DFT results

Within r2SCAN, Ga3PtSr2 [P-6m2] is found to have a mean energy for a set of vacant lattice sites of 1.39 eV. BiAuK2 [Cmcm] was studied in G0W0 with spin-orbit coupling, where its theoretical electronic band gap equals 1.7 eV. Within r2SCAN, the (11-21) surface plane of Zr6O [P-31m] is found to have an electron work function of 3.8 eV. Within r²SCAN+rVV10, Mg3PdCu [P213] is found to have a mass per unit volume of 4.81 g cm⁻³, a ΔE vs. competing phases of 88 meV per atom, a cohesion energy of 3.06 eV atom⁻¹ and a DOS at E_F of 0.44 per eV per atom. Within r²SCAN+rVV10, GaLu4S3 [I4/mmm] is found to have a mean atomic volume of 20 Å³/atom. The (111) surface plane of Th3CoTe2 [Cmcm] was studied in r2SCAN, where its specific surface energy equals 0.8 J m⁻². Within r2SCAN, the (01-12) surface plane of CuCeAsH [P-3m1] is found to have an electron work function of 3.4 eV. Within r²SCAN+U, Reuss's bound at 300 K, tetragonal MoBaO4 is found to have a Reuss bound on the bulk modulus at T = 300 K calculated with r²SCAN+U of 59.5 GPa. As measured, it has a bulk modulus of 56 GPa (scheelite, high-pressure synchrotron powder X-ray diffraction). BN [F-43m] was studied in r2SCAN, where its theoretical electronic band gap equals 5.0 eV. When BN (F-43m) is measured, the band gap is 6.5 eV (cubic, 300 K). Within r²SCAN+rVV10, the (010) surface plane of Bi4Cd3As2 [P-1] is found to have a specific surface energy of 0.4 J m⁻². Within r2SCAN, the (10-12) surface plane of Ta2MgBa3O9 [P-3m1] (remark: may be polar) is found to have a specific surface energy of 1.6 J m⁻². The (152) surface plane of ordered HgTe0.8S0.2 [Imm2] was studied in r²SCAN+rVV10, where its specific surface energy equals 0.3 J m⁻².